{"formula": "CdHgS6Zr2", "sg": "R32", "xc": "GGA-PBEsol", "compression modulus [GPa]": 88}
{"formula": "KNaO3Te", "sg": "P3", "xc": "r²SCAN", "ΔEf [eV per atom]": -1.63}
{"formula": "(110) NaCl-type SrTe surface", "case": "9.4 Å thick layer", "xc": "GGA-PBE", "CBM depth below vacuum [eV]": 2.21, "experimental value": "SrTe (Fm-3m): electron affinity 2.4 eV (temperature dependence of conductivity and thermionic emission)"}
{"formula": "O4Sb2Zn", "sg": "P42/mbc", "case": "copper replacing zinc (Cu_Zn), 1 in every 4 substituted", "xc": "GGA-PBE", "total spin magnetic moment of the cell [Bohr magnetons]": 1, "max. atomic spin moment ms [Bohr magnetons]": 0.621}